First-principles data

| formula | space group | case | functional | remark | theoretical bandgap energy [eV] | measured |
|---|---|---|---|---|---|---|
| Ti5MoCu2 | I4/mmm | - | r2SCAN+SOC | - | 0.0 | - |
| Hg₂Cd₂S₃Se | Pm | - | DFT (LDA) | - | 0.0 | - |
| Ca6Mg2N | Fm-3m | - | HSEsol | - | 0.0 | - |
| Ga₄PdPtSc₂ | Amm2 | (010) slab, d_slab = 8.4 Å | hybrid DFT (HSE06) | - | 0.0 | - |
| LaBaNO | Pca2₁ | (100) slab, d_slab = 11.1 Å | vdW-DF-cx | - | 1.0 | - |
| Ga₂InPd₈ | Immm | (001) slab, d_slab = 18.2 Å | hybrid DFT (HSE06) | - | 0.0 | - |
| Cs3ReO4 | I-42m | - | hybrid DFT (HSE06) | - | 3.1 | - |
| Ca₃PBrCl₂ | P4/mmm | - | vdW-DF2 | - | 1.7 | - |
| Cu₃Pt₃Ti₂ | R32 | (101̄0) slab, d_slab = 4.0 Å | DFT (r2SCAN) | - | 0.0 | - |
| Sr2YCu3O6 | - | (101) film, about 11 Å thick (on the ordered crystal's own axes), with Au for the outermost Cu | hybrid DFT (HSE06) | - | 0.0 | - |
| wolframite-type MoMgO₄ | - | - | hybrid DFT (HSE06) | - | 4.1 | MoMgO4 (C2/m): optical gap = 4.97 eV (the energy at which the edge's Urbach tails converge, from 100 to 500 K, by optical absorption, on a single crystal) |
| Tl₂Na₃Br₅ | C2/m | (100) slab, d_slab = 6.3 Å | hybrid DFT (HSE06) | - | 4.3 | - |
| RhSbO₄ | I4₁md | (100) slab, d_slab = 9.8 Å | hybrid DFT (HSE06) | doubtful | 0.6 | - |
| Cd₄MgO₅ | - | film with its surfaces parallel to the (001) planes, slab thickness of about 9 Å | DFT (PBEsol) | - | 0.3 | - |
| TaAg₂CuSSe₃ | Cm | - | hybrid DFT (HSE06) | - | 2.5 | - |
| In₅ZnMg₄ | P4/mmm | (101) slab, d_slab = 9.4 Å | DFT (r2SCAN) | - | 0.0 | - |
| W₂NbZrN₄ | P6̄m2 | - | DFT (r2SCAN) | - | 0.0 | - |
| Cu₂O₃ | Fdd2 | (010) slab, d_slab = 14.9 Å | DFT (r2SCAN) | doubtful: the gap is so narrow that the bands may be crossed or inverted | 0.1 | - |
| CuCo₂Sc₄ | R3̄m | (0001) slab, d_slab = 21.1 Å | MS-PBEl | - | 0.0 | - |
| Rb₅H₃Cl₂ | C2/m | (100) slab, d_slab = 18.7 Å | optB88-vdW | doubtful | 3.0 | - |
| CdHgS2 | R3m | (11-20) surface, 8.3 Å film | HSE06@PBE | - | 2.0 | - |
| In₃Pd₂ | P3̄m1 | - | hybrid DFT (HSE06) | - | 0.0 | - |
| Zn₂Au₂Pd₅ | C2/m | (100) slab, d_slab = 11.2 Å | DFT (PBEsol) | - | 0.0 | - |
| PtCaSiGe₂ | I4mm | (100) slab, d_slab = 4.4 Å | r2SCAN+SOC | - | 0.0 | - |